Within r2SCAN+D3(BJ), ordered In0.75Ga0.25N (R3m) is found to have a calculated gap between filled and empty levels of 0.159 eV.

The (111) facet of Na2O (sodium monoxide) (Fm-3m) (19.2 Å film) was studied in PBE, where its calculated band gap equals 1.74 eV.

AuMg3 (P6_3/mmc) was studied in rSCAN, where its calculated band gap equals 0.00 eV.

Within PBEsol+D3(BJ), a (110) film of InSb (about 14 Å thick, with N for the outermost Sb) is found to have a work function of 4.43 eV.

Within PET-OMat-S (machine-learned potential), the neutral selenium vacancy (site 1 of 4) in VZrSe4 (Pc) (24-atom cell, from the pure elements) is found to have a defect formation energy of 1.31 eV.

Within PBE, Sc2PBr2Cl (Pmmm) is found to have a volume of 24.8 Å³ per atom.

Cadmium-site aluminum in CdIn2O4 (cadmium indium oxide) (I4_1/amd) (1 in 4) was studied in MACE-MPA-0 (machine-learned potential), where its substitution energy equals -2.78 eV.

Within SevenNet-0 (machine-learned potential), a neutral germanium antisite on the silicon site (next to 3 Mo, 5 Si and 2 W) in MoW2GeSi5 (Cm) (27-atom cell, from the pure elements) is found to have a defect formation energy of 0.61 eV.

Within WC, GaAlSc2N4 (Cm) is found to have a mean electron mass of 0.39 electron masses.

The neutral tungsten vacancy (next to 4 Mo and 4 W) in Mo3W4 (I4/mmm) (35-atom cell) was studied in r2SCAN+SOC, where its density of states within about 0.4 eV of the Fermi level equals 0.502 states/eV per atom.

The (110) surface of Ni2ZnGa (P4/mmm) (8.1 Å film) was studied in PBE, where its density of states within about 0.2 eV of the Fermi level equals 0.537 states/eV per atom.

Within PBEsol, the neutral gallium vacancy (site 2 of 2) in AlGa2InSe6 (R3) (30-atom cell) (remark: doubtful) is found to have a density of states within about 0.4 eV of the Fermi level of 0.411 states/eV per atom.

The neutral sulfur vacancy (site 5 of 7) in W3NbS7Se (P3m1) (36-atom cell, from the pure elements) was studied in PET-OMat-S (machine-learned potential) (remark: doubtful: it includes the strain energy of another functional's geometry), where its defect formation energy equals 3.09 eV.

Within PBE, gallium-site lead in chalcopyrite CGSe (1 in 8) is found to have a calculated gap between filled and empty levels of 0.000 eV.

Within PBE, GeSb2Se4(10-11) (R-3m) (10.6 Å film) is found to have a work function of 4.92 eV.

Within LDA, the (110) surface of Ti2ZrCN2 (I4mm) (6.5 Å film) (remark: doubtful: it includes the strain energy of another functional's geometry) is found to have a surface energy of 1.82 J/m².

A sheet of Bi3SbTe6 (Pm) (2 layers) was studied in PBE+D3(BJ) (remark: doubtful), where its ionization potential equals 4.87 eV.

Within SevenNet-l3i5 (machine-learned potential), a neutral cobalt antisite on the silicon site in CaF2-type cobalt disilicide (48-atom cell, Si-rich) is found to have a defect formation energy of 2.62 eV.

Within PBEsol, titanium-site tungsten (site 2 of 2) in ordered Hf0.4Ti0.6C (R-3m) (16.7% W) is found to have a density of states within about 0.4 eV of the Fermi level of 0.209 states/eV per atom.

Within RPBE, Ni2SrAs2(101) (I4/mmm) (3.8 Å film) is found to have an ionization potential of 4.41 eV.

Ag5Sr (P6/mmm) was studied in PBE, where its volume equals 22.3 Å³ per atom. As measured, it has a volume of 21.47 Å³/atom (diffraction).

Within vdW-DF-cx, CrNbN (P4/nmm) is found to have a density of states within about 0.2 eV of the Fermi level of 0.381 states/eV per atom.

PdPtGeSi (Pmn2_1) was studied in PBEsol, where its volume equals 15.4 Å³ per atom.

AlCrO2Cl2 (Pmm2) was studied in vdW-DF-C09, where its largest spin moment on one atom equals 2.840 μB.

Within HSE06, anhydrite (CaSO4) (Cmcm) is found to have a calculated smallest direct gap of 8.616 eV.

A sheet of alpha-PtO2 (P-3m1) (1 layer) was studied in rev-vdW-DF2, where its electron affinity equals 5.58 eV.

The (100) surface of O'3-NaNiO2 (C2/m) (10.0 Å film) was studied in PBEsol, where its mean distance to the nearest neighbour equals 1.970 Å, its distance between the film's outermost nuclei equals 9.460 Å and its shortest distance between two atoms equals 1.829 Å.

Ti2CN(110) (P4/mmm) (4.2 Å film) was studied in PBE, where its density of states within about 0.2 eV of the Fermi level equals 0.378 states/eV per atom.

Within PBEsol, PtCu4Ca (P-6m2) is found to have an energy of formation of -0.28 eV per atom.

Within PBE, ordered AlP0.75As0.25(010) (Cm) (5.9 Å film) is found to have a surface energy of 0.89 J/m².

A sheet of Al4Ga2Te3Se3 was studied in PBE, where its mean distance to the nearest neighbour equals 2.542 Å, its height between the outermost atoms equals 4.967 Å, its lattice constant a equals 6.865 Å, its mean distance from Al to its 4 nearest neighbours equals 2.566 Å and its mean distance from Ga to its 4 nearest neighbours equals 2.609 Å.

Within LDA, a sheet of In4TeSeS2 (Pm) (1 layer) (remark: doubtful) is found to have an ionization potential of 6.01 eV.